DFT-HSE06 run on Y3LuC3 in Cc finished: computed smallest direct gap = 1.128 eV, hole mass (harmonic mean over directions) = 0.238 m_e
DD-r2SCANH run on C5H10N2O5 in C2/c, at 1 GPa finished: computed smallest direct gap = 8.887 eV
r2SCAN+rVV10 run on ScOI in #12 finished: computed smallest direct gap = 2.446 eV
DFT-PBEsol run on scandium tin sulfide (Sc2SnS4) in #63 finished: computed smallest direct gap = 0.865 eV
PBE0-1/3 run on chalcopyrite AgInS2 in I-42d, +0.75% biaxial strain in the (001) plane finished: computed smallest direct gap = 2.781 eV [observed: unstrained AgInS2 (chalcopyrite, I-42d): band gap 1.87 eV (300 K)]
DFT-r2SCAN run on indium sulfide (InS) in #58 finished: computed smallest direct gap = 2.124 eV [observed: smallest direct gap 2.44 eV (single crystal, 300 K, optical measurements)]
DFT-HSE06 run on CsNbI5Cl in #1 finished: computed smallest direct gap = 1.326 eV
PBEsol0 run on In2GaBN4 in #121 finished: computed smallest direct gap = 2.458 eV
DFT-HSE06 run on magnesium carbide (MgC2) in #136 finished: computed smallest direct gap = 3.938 eV
HSE03 run on sodium lithium aluminum carbide (Na3LiAl4C4) in #187 finished: computed smallest direct gap = 0.602 eV
PBE0 run on Sn4Te3SeH4I4 in #160 finished: computed smallest direct gap = 1.459 eV
DFT-r2SCAN run on ScBi2SeS3Cl in #8, (001) biaxial strain, ε = +1.5% finished: computed smallest direct gap = 2.259 eV
DFT-HSE06 run on B2Al5P7 in R3m, at 8 GPa finished: computed smallest direct gap = 2.249 eV
r2SCAN0 run on CBr2O4 in #33 finished: computed smallest direct gap = 4.403 eV
HSEsol run on molybdenum tungsten oxide (Mo3WO12) in #8, (001) biaxial strain, ε = +2% finished: computed smallest direct gap = 3.249 eV
evGW0@r2SCAN run on tetragonal AgInSe2, +0.8% [001] uniaxial strain finished: computed smallest direct gap = 0.718 eV, median energy of the optical transitions = 4.730 eV [observed: unstrained AgInSe2 (chalcopyrite, I-42d): band gap 1.2 eV (298 K)]
rSCAN run on post-aragonite CaCO3 in Pmmn finished: computed smallest direct gap = 5.049 eV
sX-LDA run on LiAg3C4N4S4 in #1 finished: computed smallest direct gap = 4.090 eV
HSE06+D3(BJ) run on tungsten molybdenum sulfide (W3MoS8) in #187 finished: computed smallest direct gap = 1.920 eV [observed: Mo0.25W0.75S2 (alloy, P63/mmc): band gap 2.27 eV (1 layer, 300 K, scanning tunnelling spectroscopy)]
DFT-HSE06 run on GeSi5 in #13, +3% biaxial strain in (001), no Poisson relaxation finished: computed smallest direct gap = 0.891 eV, hole mass (harmonic mean over directions) = 0.190 m_e, energy relative to the unstrained cell = 23.99 meV/atom, mean in-plane stress, positive in tension = 5.866 GPa
DFT-HSE06 run on magnesium cadmium zinc oxide (MgCdZn2O4) in #160, +2% [0001] uniaxial strain finished: computed smallest direct gap = 1.889 eV
DFT-HSE06 run on Ga3Al3Sb2PAs3 in Cm, +3% uniaxial strain along [100], other dimensions held finished: computed smallest direct gap = 1.573 eV, hole mass (harmonic mean over directions) = 0.196 m_e, energy relative to the unstrained cell = 8.584 meV/atom, uniaxial stress, positive in tension = 3.845 GPa
HSE06+D3 run on Sb2AsS2 in C2/m, +4.5% biaxial strain in the (100) plane, other dimensions held finished: computed smallest direct gap = 0.914 eV, energy relative to the unstrained cell = 25.07 meV/atom, mean in-plane stress, positive in tension = 3.378 GPa
B1WC run on gold silver sulfide (AuAgS4) in #13, (001) biaxial strain, ε = +2% finished: computed smallest direct gap = 1.831 eV